{"formula": "AuPSr₂", "sg": "R3m, rhombohedral", "xc": "N12", "remark": "doubtful", "static relative permittivity": 15.0}
{"formula": "Hf₂O₉Pb₃Zr", "sg": "Cm, monoclinic", "case": "cell parameters taken from Pb₃ZrTi₂O₉", "xc": "PBEsol", "conduction-band effective mass [m_e]": 0.30}
{"formula": "1T-VSe2", "sg": "P-3m1", "xc": "rVV10", "DOS within ~0.2 eV of E_F [states/eV per atom]": 0.537, "mean magnitude of the group velocity on the Fermi surface [10⁵ m/s]": 2.815, "spin polarization near the Fermi level [%]": 6.80, "maximum local spin moment [Bohr magnetons]": 0.832}
{"formula": "Mn4FeAl2O", "sg": "P-3m1", "xc": "PBEsol", "E_form [eV/atom]": -0.28}
{"formula": "BePbSe₄Zn₂", "sg": "P3m1, trigonal", "xc": "TASK", "calculated minimum direct band gap [eV]": 2.117}
{"formula": "S₃Sc₂", "sg": "Fddd, orthorhombic", "case": "under an applied pressure of 1.5 GPa", "xc": "LDA", "calculated minimum direct band gap [eV]": 0.823, "observed": "S3Sc2 (Fddd): optical gap 2.53 eV (at an unstated temperature, by diffuse reflectance, on a powder)"}
{"formula": "Cu₇LiO₄", "sg": "C2/m, monoclinic", "xc": "rSCAN", "conduction-band effective mass [m_e]": 1.67}
{"formula": "NbNi₅", "sg": "F4̄3m, cubic", "xc": "PBEsol", "DOS within ~0.2 eV of E_F [states/eV per atom]": 0.760}
{"formula": "AgLiSc₂Se₄", "sg": "I4̄, tetragonal", "xc": "r2SCAN+D3(BJ)", "calculated VBM–CBM gap [eV]": 2.11}
{"formula": "MgCdB4", "sg": "Cm", "xc": "PBEsol", "mean atomic volume [Å³/atom]": 10.1}
{"formula": "HfPdSi", "sg": "Pnma", "xc": "r2SCAN", "E_form [eV/atom]": -0.99}
{"formula": "Cd3Pb2Se5", "sg": "Imm2", "case": "on the lattice of Cd3Hg2Se5", "xc": "HSE06", "calculated minimum direct band gap [eV]": 1.831}